| Formula | Symmetry | Method | Calculated E_gap [eV] | measured |
|---|---|---|---|---|
| orthorhombic Ba(OH)2 | No. 62 | r2SCAN+rVV10 | 4.54 | - |
| 1T-HfS2 | No. 164 | HSE06 | 1.85 | band gap 2.06 eV (20 K, transmittance and thermoreflectance) |